First-principles data

Formula & Symmetry & Case & Functional & Remark & Result & lab value \\
\hline
Au$_{3}$AgZn$_{2}$ & P4/mmm, #123 & lattice parameters set to Au$_{3}$AgCu$_{2}$ values & r²SCAN & - & theoretical bandgap energy 0.00 eV & - \\
BeAu$_{2}$I$_{3}$Br & Cm, #8 & - & mTASK & - & hole effective mass (harmonic mean over directions) 0.397 m0 & - \\
Ca$_{3}$AlGa$_{2}$Si$_{2}$NbO$_{14}$ & C2, #5 & ε_[100] = -0.5%, uniaxial & HSE & - & theoretical bandgap energy 5.42 eV & - \\
Ba$_{2}$CrO$_{4}$ & I4/mmm, #139 & - & GGA-PBEsol & - & compression modulus 115 GPa & - \\
ordered ReS0.5Se1.5 & P-3m1 & - & SOGGA11 & doubtful: it includes the strain energy of another functional's geometry & formation enthalpy 0.00 eV atom⁻¹ & - \\
PbSiGe$_{2}$ & C2/m, #12 & ε_[010] = +3%, uniaxial & HSEsol & - & mean atomic volume 25.7 Å3/atom & - \\
Ba$_{4}$S$_{3}$O & C2/m, #12 & - & r2SCAN+rVV10 & - & formation enthalpy -2.44 eV atom⁻¹ & - \\
HfCo$_{3}$ & Pm$\bar{3}$m, #221 & lattice parameters set to HfIr$_{3}$ values & HSE & - & magnetization M 1.25 Bohr magnetons per atom & unstrained HfCo3 (C15, Fd-3m): saturation moment per atom 0.09 μB \\
Cu$_{2}$HfBr$_{6}$ & R$\bar{3}$, #148 & - & r²SCAN & - & unit-cell edge length a 6.758 Å; c-axis length 19.13 Å; calculated density 5.169 g/cm³; mean nearest-neighbour distance 2.390 Å; mean Cu–neighbor distance (3 nearest neighbors) 2.361 Å & - \\
PbGe$_{4}$C & I$\bar{4}$m2, #119 & under 3 GPa pressure & HISS & without LO-TO splitting & top zone-centre optical mode 548 cm^-1 & - \\
BaSrSi$_{8}$O$_{18}$ & P312, #149 & - & SevenNet-0 (machine-learned potential) & - & formation enthalpy -2.87 eV atom⁻¹ & - \\
CaScTaIr$_{2}$ & I$\bar{4}$m2, #119 & - & GGA-PBEsol & - & basal-plane resistivity scaling figure of merit (ρ$_{0λ}$) 24.70 10⁻¹⁶ Ω m²; out-of-plane (c-axis) ρλ product 16.22 10⁻¹⁶ Ω m²; Poisson's ratio (Voigt–Reuss–Hill average) 0.377; longitudinal wave velocity of the polycrystalline aggregate 4.170 km s⁻¹; polycrystalline shear wave velocity 1.850 km s⁻¹; Debye temperature from elastic constants 227.1 K & - \\
rock-salt CaTe & Fm$\bar{3}$m, #225 & - & GGA-PBEsol & - & mean κ$_{lat}$ (T = 300 K) 10.21 W m⁻¹ K⁻¹; direction-averaged lattice contribution to the thermal conductivity at 300 K with every element isotopically pure 10.61 W m⁻¹ K⁻¹ & - \\
K$_{3}$VSe$_{4}$ & I$\bar{4}$3m, #217 & - & HSE & - & theoretical minimum direct band gap 2.025 eV & - \\
Nb$_{4}$InGaC$_{2}$ & P$\bar{6}$m2, #187 & - & r²SCAN & - & 300 K lattice-scattering resistivity in the basal plane 21.49 μΩ-cm; ρ$_{c}$ (phonon-limited, 300 K) 71.63 μΩ-cm; electron-phonon coupling parameter 0.437; 300 K electron mean free path 5.371 nm & - \\
ordered HgSe$_{0.2}$Te$_{0.8}$ & I$\bar{4}$, #82 & - & r²SCAN & without LO-TO splitting & top zone-centre optical mode 154 cm^-1 & - \\
PbCaF$_{4}$ & I4$_{1}$/amd, #141 & - & HSE & - & theoretical bandgap energy 6.11 eV & - \\
CdCu & P$\bar{6}$m2, #187 & lattice parameters set to AuCu values & GGA-PBEsol & - & theoretical bandgap energy 0.00 eV & - \\
AgCuHgGeSe4 & I-4 & - & PET-MAD-S 1.6+D3(BJ) (machine-learned potential) & - & C44 21.74 GPa; Poisson's ratio (Voigt–Reuss–Hill average) 0.371; longitudinal wave velocity of the polycrystalline aggregate 3.454 km s⁻¹; polycrystalline shear wave velocity 1.566 km s⁻¹; Debye temperature from elastic constants 181.2 K & - \\
Y$_{2}$ScInN$_{4}$ & P4/mmm, #123 & (001) biaxial strain, ε$_{∥}$ = +3%, ε$_{⊥}$ = 0 & HSE & - & theoretical minimum direct band gap 0.453 eV; energy difference ΔE with respect to the unstrained lattice 29.42 meV per atom; average of the two in-plane principal stresses (tension taken as positive) 10.97 GPa & - \\
Ga$_{3}$ScO$_{6}$ & R$\bar{3}$, #148 & - & WC & doubtful: it includes the strain energy of another functional's geometry & formation enthalpy -2.21 eV atom⁻¹ & - \\
BaScSiF & P4/nmm, #129 & - & HSE & - & mean atomic volume 25.2 Å3/atom & - \\
BeAl$_{2}$Te$_{3}$Se & P1, #1 & - & r2SCAN+rVV10 & - & mixing energy relative to BeAl$_{2}$Te$_{4}$ and BeAl$_{2}$Se$_{4}$ in the I$\bar{4}$ structure 15.84 meV per atom & - \\
Ba$_{2}$HfTiRh$_{2}$P$_{4}$ & C222, #21 & - & r²SCAN & - & mean density of states in a window of roughly ±0.2 eV centred on E$_{F}$ 0.393 states/eV per atom & - \\
LaSbO$_{3}$ & R3m, #160 & - & PET-OMAD-S (machine-learned potential) & - & lowest optical-branch frequency at the BZ center (negative for an imaginary mode) 87.68 cm^-1 & - \\
VMo$_{2}$TaS$_{8}$ & Pmm2, #25 & - & r2SCAN+rVV10+SOC & - & mean density of states in a window of roughly ±0.4 eV centred on E$_{F}$ 0.462 states/eV per atom & - \\
rock-salt ZrC & Fm$\bar{3}$m, #225 & (110) biaxial strain, ε$_{∥}$ = +3%, ε$_{⊥}$ = 0 & DFT-LDA & - & mean density of states in a window of roughly ±0.2 eV centred on E$_{F}$ 0.158 states/eV per atom; average Fermi velocity 5.414 10⁵ m/s; energy difference ΔE with respect to the unstrained lattice 40.05 meV per atom; average of the two in-plane principal stresses (tension taken as positive) 15.94 GPa & - \\
Mg$_{2}$HfTiO$_{6}$ & R3, #146 & - & evGW0@PBEsol & - & theoretical bandgap energy 6.52 eV & - \\
GaS & R$\bar{3}$m, #166 & applied [11$\bar{2}$0]–[0001] shear of +1.5% & HSE06+D3 & without LO-TO splitting & top zone-centre optical mode 371 cm^-1 & GaS (3R rhombohedral R-3m): highest zone-centre phonon 362 cm⁻¹ (film, Raman) \\
hcp Cd & - & - & GGA-PBEsol & - & lowest optical-branch frequency at the BZ center (negative for an imaginary mode) 36.98 cm^-1; 300 K lattice-scattering resistivity in the basal plane 8.692 μΩ-cm; ρ$_{c}$ (phonon-limited, 300 K) 13.00 μΩ-cm; electron-phonon coupling parameter 0.585; 300 K electron mean free path 12.94 nm & resistivity 6.8 μΩ cm (in the basal plane, 298 K), resistivity 7.73 μΩ cm (hexagonal, single crystal, along c, 273 K), electron–phonon coupling constant 0.38 (by McMillan's formula, inverted McMillan formula from Tc and the Debye temperature) \\
ordered Cd$_{0.5}$Hg$_{0.5}$O & R$\bar{3}$m, #166 & - & GGA-PBEsol & doubtful & mean nearest-neighbour distance 2.053 Å & - \\
ordered Hf$_{1.5}$Ti$_{0.5}$Ge & Fmm2, #42 & - & r²SCAN & - & mean density of states in a window of roughly ±0.4 eV centred on E$_{F}$ 0.438 states/eV per atom; highest phonon frequency at q = 0 for the cell used in the calculation 271.3 cm^-1; mixing energy relative to Hf$_{2}$Ge and Ti$_{2}$Ge in the I4/mcm structure 23.18 meV per atom & - \\